Calculated properties

| Formula | Symmetry | Case | experiment | Method | Result |
|---|---|---|---|---|---|
| AlGaO3 | Cm, No. 8 | under uniaxial strain of +1% in the [001] direction | - | PET-MAD-S 1.6 (machine-learned potential) | average volume per atom 10.0 Å³/atom |
| SrTiO3 (STO) | R3m, No. 160 | - | SrTiO3 (Pm-3m): smallest direct gap = 3.85 eV (spectroscopic ellipsometry at room temperature) | GW (G0W0 from PBE) | theoretical Eg^dir 3.823 eV |